Simulation summary

At the r2SCAN+D3(BJ) level, Rb2ZrCl6 (space group R-3) (remark: without LO-TO splitting) shows a highest zone-center phonon frequency of 334 cm⁻¹.

At the DFT-r2SCAN level, CaLaPd2As2 (space group P-3m1) (remark: without LO-TO splitting) shows a highest zone-center phonon frequency of 222 cm⁻¹.

According to PET-MAD-S 1.6 (machine-learned potential), RbAuF6 (space group R-3m) (on the lattice of CsAuF6) (remark: without LO-TO splitting) has a highest zone-center phonon frequency of 607 cm⁻¹.

According to DFT-r2SCAN, Li2ScTlS2Se2 (space group P1) (-0.75% uniaxial strain along [010]) (remark: without LO-TO splitting) has a highest zone-center phonon frequency of 356 cm⁻¹.

According to DFT (LDA), Zn3BN3 (space group P4/mmm) (remark: without LO-TO splitting) has a highest zone-center phonon frequency of 1736 cm⁻¹.

At the SevenNet-l3i5 (machine-learned potential) level, Sc2HfN3 (space group I4/mmm) (remark: without LO-TO splitting) shows a highest zone-center phonon frequency of 544 cm⁻¹.

According to PET-MAD-S 1.6 (machine-learned potential), TiRh5 (space group Cmmm) (+1% uniaxial strain along [001]) (remark: without LO-TO splitting) has a highest zone-center phonon frequency of 245 cm⁻¹.

According to DFT-r2SCAN, BGa5InSb7 (space group R3m) (remark: without LO-TO splitting) has a highest zone-center phonon frequency of 546 cm⁻¹.

At the DFT-r2SCAN level, ordered Sn0.5Ge3.5C (space group I-4m2) (-1% biaxial strain in the (100) plane) (remark: without LO-TO splitting) shows a highest zone-center phonon frequency of 513 cm⁻¹.

According to PET-MAD-S 1.6 (machine-learned potential), Ag2NiO4Pd (space group P2/m) (remark: without LO-TO splitting) has a highest zone-center phonon frequency of 671 cm⁻¹.

According to DFT-PBEsol, Br2CsIn (space group R-3m) (+0.75% biaxial strain in the (0001) plane) (remark: without LO-TO splitting) has a highest zone-center phonon frequency of 87 cm⁻¹.

According to DFT-PBEsol, ordered GaP0.8Sb0.2 (space group I-4m2) (remark: without LO-TO splitting) has a highest zone-center phonon frequency of 366 cm⁻¹.

According to MACE-MPA-0+D3(BJ) (machine-learned potential), Cd4SnTe5 (space group R3m) (remark: without LO-TO splitting) has a highest zone-center phonon frequency of 161 cm⁻¹.

According to HSE06+D3, AgAuN4Te2 (space group P-1) (+1.5% uniaxial strain along [010], other dimensions held) (remark: without LO-TO splitting) has a highest zone-center phonon frequency of 2547 cm⁻¹.

According to HSEsol, cubic MgO4Ti2 (remark: without LO-TO splitting) has a highest zone-center phonon frequency of 656 cm⁻¹.

At the MACE-MPA-0 (machine-learned potential) level, RbLiH2I4 (space group I222) (remark: without LO-TO splitting) shows a highest zone-center phonon frequency of 928 cm⁻¹.

According to PET-OMAD-S+D3(BJ) (machine-learned potential), 3R-WS2 (space group R3m) (+1.5% shear strain between [1-100] and [11-20]) (remark: without LO-TO splitting) has a highest zone-center phonon frequency of 432 cm⁻¹. In experiments on unstrained WS2 (P63/mmc), the highest zone-centre phonon is 438.3 cm⁻¹ (powder, 300 K, infrared reflectance).

According to PET-OMat-S (machine-learned potential), Ag2IrTi (space group P4/mmm) (remark: without LO-TO splitting) has a highest zone-center phonon frequency of 219 cm⁻¹.

According to MACE-MPA-0 (machine-learned potential), CuHg2AlS4 (space group I-42m) (remark: without LO-TO splitting) has a highest zone-center phonon frequency of 376 cm⁻¹.

According to PET-MAD-S 1.6 (machine-learned potential), Cu4OS3 (space group I-42m) (at 2.5 GPa) (remark: without LO-TO splitting) has a highest zone-center phonon frequency of 419 cm⁻¹.

At the PET-MAD-S 1.6+D3(BJ) (machine-learned potential) level, ordered SbSeBr0.75Cl0.25 (space group Cm) (remark: without LO-TO splitting) shows a highest zone-center phonon frequency of 222 cm⁻¹.

At the PBEsol+D3(BJ) level, LiSr2BiO (space group P4/mmm) (remark: without LO-TO splitting) shows a highest zone-center phonon frequency of 301 cm⁻¹.

According to DFT-PBEsol, BiGa4NP2 (space group Pmm2) (remark: without LO-TO splitting) has a highest zone-center phonon frequency of 421 cm⁻¹.

According to DFT-r2SCAN, Zr4CN (space group Cmmm) (remark: without LO-TO splitting) has a highest zone-center phonon frequency of 589 cm⁻¹.